compound	symmetry	system	method	remark	result	experimental value
Ag4CaBi2	R-3m	-	hybrid DFT (HSE06)	-	enthalpy of formation -0.25 eV per atom	-
HTeY	P-6m2	-	DFT-PBEsol	-	static dielectric constant κ 16.1	-
ordered MgSe<sub>0.25</sub>Te<sub>0.75</sub>	Cmmm	-	DFT (r2SCAN)	-	mean atomic volume 24.8 Å^3/atom	-
Ca<sub>2</sub>LiPSe	P4/mmm	(001) plane strained biaxially by -4.5%	DFT (LDA)	-	theoretical E<sub>gap</sub> 1.07 eV	-
Br<sub>3</sub>OW	C2/m	+1% [100] uniaxial strain	r2SCAN+rVV10	-	DOS near E<sub>F</sub> (about ±0.2 eV) 0.887 states/eV per atom	-
Ta2Co	I4/mcm	-2% biaxial strain in the (001) plane	hybrid DFT (HSE06)	without LO-TO splitting	ω<sub>max</sub>(Γ) 322 1/cm	-
CGeSiSn	Cc	at 10 GPa	SG4	-	frequency of the lowest Γ-point optical mode (negative values denote imaginary frequencies) 79.96 1/cm	-
BaNb<sub>2</sub>O<sub>8</sub>Ti	P-3m1	-	hybrid DFT (HSE06)	without LO-TO splitting	ω<sub>max</sub>(Γ) 980 1/cm	-
BeCaSe<sub>2</sub>	Cm	-	PET-OMAD-S (machine-learned potential)	without LO-TO splitting	ω<sub>max</sub>(Γ) 611 1/cm	-
MgScIrRh	F-43m	-	revTPSS	-	DOS near E<sub>F</sub> (about ±0.2 eV) 0.417 states/eV per atom; mean Fermi speed 7.561 10⁵ m/s	-
YSc2GaN4	Cmmm	-1.6% biaxial strain in the (001) plane	DFT-PBEsol	-	frequency of the lowest Γ-point optical mode (negative values denote imaginary frequencies) 99.23 1/cm	-
CCoN<sub>2</sub>	P6<sub>3</sub>/mmc	-	DFT-PBEsol	-	DOS near E<sub>F</sub> (about ±0.2 eV) 0.358 states/eV per atom	-
α-GeSe	Pnma	-1% biaxial strain in the (001) plane	rVV10	-	theoretical E<sub>gap</sub> 0.86 eV	unstrained GeSe (Pnma): band gap 1.13 eV (single crystal, room-temperature absorption)
As<sub>4</sub>O<sub>2</sub>SSe<sub>3</sub>	P1	-	HSE06+D3(BJ)	-	mean atomic volume 20.5 Å^3/atom	-
Ga<sub>2</sub>N<sub>5</sub>ScY<sub>2</sub>	R3m	-	DFT (r2SCAN)	-	CBM effective mass 0.22 m_0	-
ZrNi2As2	I4/mmm	-	DFT (r2SCAN)	-	mean atomic volume 15.0 Å^3/atom	-